{"formula": "PtIrZrLi", "sg": "No. 216", "xc": "r2SCAN", "volume [A^3/atom]": 16}
{"formula": "RaGa2H", "sg": "P3m1", "xc": "r²SCAN+rVV10", "volume [A^3/atom]": 23}
{"formula": "WZnO₂Cl₄", "sg": "No. 119", "xc": "r²SCAN+D4", "volume [A^3/atom]": 22}
{"formula": "BiAgCs₂Cl₆", "sg": "No. 164", "xc": "r²SCAN+rVV10", "volume [A^3/atom]": 31, "observed": "BiAgCs2Cl6 (Fm-3m): volume = 31.43 Å³/atom (293 K, diffraction)"}
{"formula": "InY₅Ge₂", "sg": "No. 63", "xc": "r2SCAN", "volume [A^3/atom]": 27}
{"formula": "RhThSi₃", "sg": "No. 107", "xc": "r2SCAN", "volume [A^3/atom]": 18}
{"formula": "Hg₂CsF₃", "sg": "No. 187", "xc": "r²SCAN+rVV10", "volume [A^3/atom]": 22}
{"formula": "Ga₂Ca₂As", "sg": "No. 166", "xc": "r2SCAN", "volume [A^3/atom]": 23}
{"formula": "PtLi₅N₂", "sg": "No. 10", "xc": "r2SCAN", "volume [A^3/atom]": 11}
{"formula": "K₂Dy₃O₁₀B₃", "sg": "No. 8", "xc": "r2SCAN", "volume [A^3/atom]": 13}
{"formula": "Ag2PdCl4", "sg": "P4/mmm", "xc": "r2SCAN", "volume [A^3/atom]": 23, "observed": "Ag2PdCl4 (Cmce): volume = 23.43 Å³/atom (diffraction)"}
{"formula": "InZr₂C MAX phase", "sg": "No. 194", "xc": "r²SCAN+rVV10", "volume [A^3/atom]": 18}
{"formula": "LuRb₃F₆", "sg": "No. 15", "xc": "r2SCAN", "volume [A^3/atom]": 19}
{"formula": "Na2HgSe2", "sg": "Ibam", "xc": "r²SCAN+rVV10", "volume [A^3/atom]": 26}
{"formula": "SnPbLi₂S₄", "sg": "No. 121", "xc": "r2SCAN", "volume [A^3/atom]": 22}
{"formula": "Tl₂TeO₃", "sg": "No. 33", "xc": "r²SCAN+rVV10", "volume [A^3/atom]": 20, "observed": "Tl2TeO3 (Pban): volume = 20.07 Å³/atom (diffraction)"}
{"formula": "SiOSe", "sg": "No. 14", "xc": "r²SCAN+rVV10", "volume [A^3/atom]": 21}
{"formula": "Hf₂GeWN₆", "sg": "No. 146", "xc": "r2SCAN", "volume [A^3/atom]": 12}
{"formula": "K2PtI4", "sg": "P4/mmm", "xc": "r2SCAN", "volume [A^3/atom]": 43}
{"formula": "monoclinic Ta₂NiSe₅", "xc": "r²SCAN+rVV10", "volume [A^3/atom]": 22}
{"formula": "CaCoSn3", "sg": "Pm-3m", "xc": "r2SCAN", "volume [A^3/atom]": 25}
{"formula": "Sn₂F", "sg": "No. 164", "xc": "r²SCAN+rVV10", "volume [A^3/atom]": 25}
{"formula": "PdLi₂S₂", "sg": "No. 71", "xc": "r²SCAN+rVV10", "volume [A^3/atom]": 18}
{"formula": "BaSnF5", "sg": "I4/mmm", "xc": "r2SCAN", "volume [A^3/atom]": 19}
{"formula": "Ca₂LiNF₂", "sg": "No. 71", "xc": "r2SCAN", "volume [A^3/atom]": 14}
{"formula": "SnInTeI", "sg": "No. 6", "xc": "r²SCAN+rVV10", "volume [A^3/atom]": 34}
{"formula": "TiCuSe₂", "sg": "No. 156", "xc": "r2SCAN", "volume [A^3/atom]": 20}
{"formula": "AlBrCl₄", "sg": "No. 15", "xc": "rev-vdW-DF2", "volume [A^3/atom]": 26}
{"formula": "Sb₂Se₂S", "sg": "No. 11", "xc": "PBEsol", "volume [A^3/atom]": 26}
{"formula": "Ga₂MgSb₂Te", "sg": "No. 194", "xc": "rev-vdW-DF2", "volume [A^3/atom]": 31}
{"formula": "In₂ScLiF₆", "sg": "No. 225", "xc": "r²SCAN+rVV10", "volume [A^3/atom]": 14}
{"formula": "ordered SnSe₀.₅S₀.₅", "sg": "No. 11", "xc": "rev-vdW-DF2", "volume [A^3/atom]": 26}